Calculated properties

rhombohedral Al₂B₃P₄As (R3m), (0001)-plane biaxial strain: -2%
functional: SevenNet-l3i5 (machine-learned potential)
volume: 14.6 Å³ per atom

monoclinic InRuS₄ (P2₁/c)
functional: MACE-MPA-0 (machine-learned potential)
volume: 18.5 Å³ per atom

monoclinic BaSeP₂O₈ (C2/m)
functional: r2SCAN meta-GGA
volume: 13.8 Å³ per atom

Nb (Im-3m)
functional: ADP (force field)
volume: 17.7 Å³ per atom
measured: volume = 18.07 Å³/atom (diffraction)

tetragonal GeBi₂Te₄ (I4̄m2)
functional: rev-vdW-DF2
volume: 33.5 Å³ per atom
measured: GeBi2Te4 (R-3m): volume = 29.61 Å³/atom (diffraction)

tetragonal Hg₂Cd₃S₄Se (I4̄m2)
functional: DFT (PBEsol)
volume: 25.8 Å³ per atom

CoRuP2 (P21/m), +1% uniaxial strain along [010]
functional: r2SCAN meta-GGA
volume: 12.6 Å³ per atom

hexagonal Co₂Si (P6₃/mmc)
functional: r2SCAN meta-GGA
volume: 10.3 Å³ per atom
measured: Co2Si (Pnma): volume = 10.89 Å³/atom (diffraction)

Ti2Ag5 (R-3m), at 3 GPa
functional: DFT (PBEsol)
volume: 16.3 Å³ per atom

monoclinic Ni₃Co₄Ir (C2/m)
functional: DFT (PBEsol)
volume: 11.0 Å³ per atom

rhombohedral Sn₄PbTe₅ (R3̄m)
functional: r2SCAN meta-GGA
volume: 32.9 Å³ per atom

triclinic C₆H₈I₄Hg₂N₂ (P1̄)
functional: rVV10
volume: 17.6 Å³ per atom

orthorhombic CuPd₃Mg₄ (Pmmm)
functional: DFT (PBEsol)
volume: 15.4 Å³ per atom

tetragonal Cu₃AgNi₂ (P4/mmm)
functional: r2SCAN+rVV10
volume: 11.9 Å³ per atom

tetragonal AuPt₅ (P4/mmm)
functional: HSE03
volume: 15.6 Å³ per atom

4H-Ge, ε_[0001] = +1%, uniaxial
functional: DFT-LDA
volume: 22.8 Å³ per atom
measured: unstrained Ge (Fd-3m): volume = 22.63 Å³/atom (diffraction)

rhombohedral Ag₃Cs₂FrSb₂ (R3̄m)
functional: DFT (PBEsol)
volume: 35.9 Å³ per atom

tetragonal Al₄Pd₅Sc (P4/mmm)
functional: DFT (PBEsol)
volume: 14.7 Å³ per atom

Ba4RhP (C2/m), -0.8% biaxial strain in the (001) plane
functional: r2SCAN meta-GGA
volume: 47.8 Å³ per atom

tetragonal BiLa₂As (P4/mmm), external pressure of 0.5 GPa
functional: SCAN+rVV10
volume: 32.4 Å³ per atom

orthorhombic NbTi₂Sb (Ama2), (001)-plane biaxial strain: -2.25%
functional: DFT (PBEsol)
volume: 17.0 Å³ per atom

tetragonal Sn₂Pb₂Se₃Te (P4mm)
functional: r2SCAN meta-GGA
volume: 30.3 Å³ per atom

URuSb2 (P4/nmm)
functional: DFT (PBEsol)
volume: 21.0 Å³ per atom

TiSnSe4 (Imm2)
functional: rev-vdW-DF2
volume: 24.6 Å³ per atom

trigonal Zn₂Cd₆Se₅Te₃ (P3m1)
functional: r2SCAN meta-GGA
volume: 29.6 Å³ per atom

Ni4InSn2Sb (I4/mmm)
functional: PET-OMat-S (machine-learned potential)
volume: 18.2 Å³ per atom

hexagonal Co₇Ti (P6̄m2), (0001)-plane biaxial strain: -1.5%
functional: MEAM (force field)
volume: 11.2 Å³ per atom

Ca4Se3 (R-3m)
functional: r2SCAN+D3(BJ)
volume: 28.5 Å³ per atom

tetragonal Mo₅Ti₃ (P4/mmm), (110)-plane biaxial strain: +2.4%
functional: r2SCAN+SOC
volume: 16.0 Å³ per atom

Cu6InSn (P-6m2), -1.5% biaxial strain in the (0001) plane
functional: DFT (PBEsol)
volume: 13.5 Å³ per atom

LaSn2BiO6 (R-3)
functional: PET-OMAD-S (machine-learned potential)
volume: 16.1 Å³ per atom

orthorhombic PtFe₇ (Pmmm)
functional: r2SCAN meta-GGA
volume: 12.4 Å³ per atom